{"compound": "CaZn3V2O8", "space_group": "R-3m", "method": "r2SCAN", "average volume per atom [Å3/atom]": 11.1}
{"compound": "TaAgPtNi", "space_group": "I-4m2", "method": "r2SCAN", "average volume per atom [Å3/atom]": 14.8}
{"compound": "Ti2Ag3", "space_group": "C2/m", "method": "r2SCAN", "average volume per atom [Å3/atom]": 17.2}
{"compound": "CsRbLiAlH6", "space_group": "P3m1", "method": "PET-OMat-S (machine-learned potential)", "average volume per atom [Å3/atom]": 15.8}
{"compound": "B2 titanium aluminide", "method": "PET-OMAD-S (machine-learned potential)", "average volume per atom [Å3/atom]": 15.6}
{"compound": "Y6Si3Te2S", "space_group": "C2/m", "method": "PBEsol", "average volume per atom [Å3/atom]": 24.7}
{"compound": "NiAs-type titanium(II) sulfide", "system": "uniaxial [1-100] strain of -1.2%", "measured": "unstrained TiS (P63/mmc): volume 15.18 Å³/atom (diffraction)", "method": "PBEsol", "average volume per atom [Å3/atom]": 14.2}
{"compound": "L12 Au3Cu", "system": "uniaxial [111] strain of -4.5%", "measured": "unstrained Au3Cu (Pm-3m): volume 17.07 Å³/atom (diffraction)", "method": "EAM (force field)", "average volume per atom [Å3/atom]": 15.2}
{"compound": "WPt2Cu", "space_group": "P4/mmm", "method": "EAM (force field)", "average volume per atom [Å3/atom]": 14.7}
{"compound": "Sc3InO", "space_group": "Pm-3m", "method": "WC", "average volume per atom [Å3/atom]": 17.0}
{"compound": "LaScGa2", "space_group": "P4/mmm", "system": "uniaxial [001] strain of +0.5%", "method": "LDA", "average volume per atom [Å3/atom]": 21.0}
{"compound": "gallium(III) oxide (Ga2O3)", "space_group": "R-3", "measured": "Ga2O3 (C2/m): volume 10.44 Å³/atom (273 K, diffraction)", "method": "PBEsol", "average volume per atom [Å3/atom]": 10.2}